1. Ba2BiTaO6 (R-3), at 9 GPa: HSE06@PBE calculated direct band gap 3.464 eV [experiment: Ba2BiTaO6 (R-3): band gap = 3.2 eV (film, 40 nm, optical absorption)]
2. BaSnHf2O6 (Fm-3m): HSE calculated direct band gap 3.857 eV
3. ZnCa2Sb2 (C2/m): HSE calculated direct band gap 0.294 eV
4. RhLiSe2 (P-3m1): PBE0 calculated direct band gap 2.349 eV
5. Cs2SiF6 (Fm-3m): HSE calculated direct band gap 9.330 eV
6. SnRb2Sb2 (Ibam): r²SCAN calculated direct band gap 0.881 eV
7. RhSrBaH5 (Imm2), uniaxial [100] strain of -2.4%: DD-PBE0 calculated direct band gap 1.147 eV
8. Ag2BeGeS4 (I-42m): MS2 calculated direct band gap 1.114 eV
9. Na2ScBiSe2S2 (P2/m), +1% biaxial strain in the (001) plane: LC-ωPBE calculated direct band gap 7.015 eV, 50th-percentile optical transition energy 10.06 eV
10. ordered Zr0.5Ti0.5O2 (I-4m2): SG4 calculated direct band gap 2.527 eV [experiment: Zr0.5Ti0.5O2 (alloy, Pbcn): band gap = 3.65 eV (diffuse reflectance at room temperature)]
11. Ga2Sb2Te5Se (P1): vdW-DF3-opt1 calculated direct band gap 0.969 eV
12. C16F8I2 (P2_1/c): DD-r²SCANH calculated direct band gap 3.999 eV
13. VCsN2 (Fd-3m), uniaxial [110] strain of +0.5%: LDA calculated direct band gap 0.541 eV
14. ordered W0.5Mo0.5S2 (Cmm2): GFN1-xTB (tight binding) (remark: doubtful: it relaxed to a cell whose proportions differ from the given one's by over 8%) calculated direct band gap 1.728 eV [experiment: W0.5Mo0.5S2 (alloy, P63/mmc): smallest direct gap = 1.92 eV (80 K, reflectance)]
15. ordered In0.25Al0.75P (Amm2), -2% biaxial strain parallel to (100): WC calculated direct band gap 1.284 eV
16. C20H14S2 (P2_1/c), under 3 GPa pressure: SCC-DFTB+LJ (tight binding) calculated direct band gap 1.629 eV